Formula & Space group & Case & Theory & Result & experiment \\
\hline
ordered PbSe0.5S0.5 & R-3m, rhombohedral & (1+1) SL & B3LYP & calculated E_g 1.47 eV & PbSe0.5S0.5 (alloy, Fm-3m): band gap = 0.33 eV (300 K) \\
Hf4ZnSn & P4/mmm, tetragonal & (1+1) SL & HSE06 & E_f -0.21 eV/atom & - \\
Sr2MgZnP2F2 & P-4m2 & 1 + 1 superlattice & PET-MAD-S 1.6+D3(BJ) (machine-learned potential) & Debye temperature from elastic constants 382.6 K & - \\
OsN2 & Pnnm & - & r²SCAN & volume 9.1 Å³ per atom & - \\